Crystal & Space group & Case & Method & Volume [Å³/atom] & experiment \\
\hline
orthorhombic BiMoN3 & Cmcm & -3% isotropic strain within the (001) plane & HSE06 & 13.8 & - \\
tetragonal NaLiGa2Te4 & I-4 & - & HSE06 & 32.4 & - \\
rhombohedral InAl3BAs5 & R3m & - & PBEsol & 22.0 & - \\
triclinic HgGaAlSeTe3 & P1 & - & r2SCAN & 31.3 & - \\
cubic Ba2InBiO6 & Fm-3m & - & HSE06 & 15.0 & - \\
tetragonal NiSi (nickel monosilicide) & I41/amd & - & HISS & 10.8 & NiSi (Pnma): volume = 12.10 Å³/atom (diffraction) \\
tetragonal Ga4PAs2Sb & I-4 & - & LDA & 23.0 & - \\
hexagonal SrRhP & P-6m2 & - & AM05 & 21.0 & - \\
tetragonal Sr4Sb2O & I4mm & +1.2% isotropic strain within the (001) plane & r2SCAN & 31.1 & - \\
trigonal Hf2Sn2O & P-3m1 & - & TPSS & 19.7 & - \\
monoclinic BaSr3Cd4In4 & Pm & - & HSE06 & 30.6 & - \\
orthorhombic Sc5InN6 & Pmmm & - & PBEsol & 11.4 & - \\